Simulation summary

ordered InGa3As0.5P0.5Bi3 in Imm2, #44 | HSE06 (remark: doubtful: it includes the strain energy of another functional's geometry) | energy of mixing ΔE_mix (reference states: InGa3AsBi3 and InGa3PBi3, both in space group Amm2) 0.383 meV atom⁻¹
Ag3PSe4 in P-43n, #218, neutral Va_P, 32-site supercell, all Δμ = 0 relative to the elemental phases | SevenNet-0 (machine-learned potential) (remark: doubtful: the cell's symmetry or starting geometry may have kept it from a lower structure) | ΔEf 1.96 eV
YNiZnSi2 in I-4m2, neutral Zn interstitial, 25-atom cell | PBEsol | DOS near EF (about ±0.4 eV) 0.235 states/eV per atom
Ti3AlB4 in Pmmm, #47, neutral Va_Ti (12-fold site), 32-site supercell | PBEsol+DMFT | max. long-lived d moment (PM state) 0.153 μ_B | maximum instantaneous local moment of a d shell 1.585 μ_B
Mo3Co3Al2 in R32, #155, Pb_Al, substitution level 1/8 | MACE-MPA-0 (machine-learned potential) | energy of substitution 2.08 eV
Mg2PtPd3 in Cmmm, (010) surface, 12.1 Å film | HSE06 | theoretical energy band gap 0.00 eV
1T-SnSe2 in P-3m1 | r²SCAN+D3(BJ) | lattice parameter a 3.824 Å | c 6.227 Å [experiment: a = 3.81, c = 6.14 Å (single crystal)]
(110) NiTaO4 surface in I4_1md, #109, 9.3 Å thick film | PBEsol | net magnetization 0.17 μB per atom
V4Al5 in I4/mmm, W substituting for V, 1 in 12 | HSE06 | energy of substitution 0.60 eV
K2YO6I in Fm-3m | HSE06 | lattice parameter a 8.215 Å | mass density 4.673 g/cc | mean distance to the closest neighbouring atom 2.114 Å | shortest nearest-neighbor distance 1.869 Å
BaPdCuSb2 in P4/nmm, #129, neutral Cu_Sb (5-fold site), 30-site supercell, all Δμ = 0 relative to the elemental phases | SevenNet-l3i5 (machine-learned potential) | ΔEf 1.52 eV
(11-20) TaNbCN surface in P3m1, #156, 7.4 Å thick film | rev-vdW-DF2 (remark: doubtful: it includes the strain energy of another functional's geometry) | surface energy per unit area 3.15 J/m^2
AgTe3I in Pmna, #53 | r2SCAN | lattice parameter a 16.46 Å | lattice constant b 4.965 Å | c 8.893 Å [experiment: a = 16.23, b = 4.696, c = 8.805 Å (diffraction, on the paper's own axes)]
(100) BaMgCu surface in P4/nmm, #129, 4.3 Å thick film | LDA | DOS near EF (about ±0.2 eV) 0.911 states/eV per atom
MgAcReO6 in P312, (11-20) surface, 7.9 Å film | revTPSS | valence band maximum below the vacuum level 6.33 eV
clinopyroxene MgGeO3 in C2/c, #15, Cu_Mg (site 1 of 2), substitution level 1/8 | PBEsol | M_tot per cell 1 μ_B | highest spin moment of any atom 0.656 μ_B
Cd5ZnS2Te4 in P1, #1, P_Te (site 3 of 4), substitution level 1/8 | PET-OMat-S (machine-learned potential) | energy of substitution 1.13 eV
Au3Ag in P6_3/mmc, #194 | LDA (remark: doubtful) | DOS near EF (about ±0.4 eV) 0.227 states/eV per atom
IrNi4 in I4/m, (100) surface, 8.4 Å film | HSE06 (remark: doubtful) | workfunction 4.50 eV
(101) NbV5W4 surface in P4/mmm, #123, 12.0 Å thick film | PBEsol | workfunction 4.04 eV
(010) Ba2CoN2 surface in C2/m, #12, 11.2 Å thick film | PBEsol | net magnetization 0.27 μB per atom
Ru2Al3 in I4/mmm, (101) surface, 12.0 Å film | LDA | DOS near EF (about ±0.2 eV) 0.400 states/eV per atom
(11-20) ordered Ba0.5Ca0.5S surface in P6_3/mmc, #194, 4.2 Å thick film | r²SCAN+rVV10+SOC | surface energy per unit area 0.70 J/m^2
RbSrSb in P4/nmm, (100) surface, 11.2 Å film | HSEsol | valence band maximum below the vacuum level 3.31 eV
RuPt2CuAl8 in P422, #89, neutral Ru_Pt (next to 8 Al and 2 Cu), 24-site supercell, all Δμ = 0 relative to the elemental phases | PBEsol | ΔEf 0.87 eV
TiNb7Al4C4 in P3m1, #156 | PBEsol | E_form -0.62 eV atom⁻¹
Nb2VNi in Ama2, #40 | r2SCAN | mass density 8.151 g/cc | mean distance to the closest neighbouring atom 2.521 Å | lattice parameter a 4.988 Å | lattice constant b 6.962 Å | c 6.933 Å | average distance between V and its 14 nearest neighbours 2.863 Å
(010) Ca2AuGa surface in Amm2, #38, 6.1 Å thick film | HSE06 | theoretical energy band gap 0.00 eV
Hf2Zr5C3N4 in Cm, #8, neutral Va_N (site 4 of 4), 42-site supercell, all Δμ = 0 relative to the elemental phases | HSE06 (remark: doubtful: it includes the strain energy of another functional's geometry) | ΔEf 2.98 eV
PtAu8Ag6 in R-3, (10-11) surface, 11.7 Å film | v2-sregTM | workfunction 4.57 eV
(11-20) BaBePH surface in P3m1, #156, 17.9 Å thick film | vdW-DF3-opt1 | valence band maximum below the vacuum level 3.88 eV
(001) ordered Ge0.4Si0.6 surface in C2/c, #15, 9.3 Å slab, dangling bonds saturated with H | HSE06 | slab thickness between the outermost non-H nuclei 8.749 Å | minimum pair distance r_min (H atoms omitted) 2.333 Å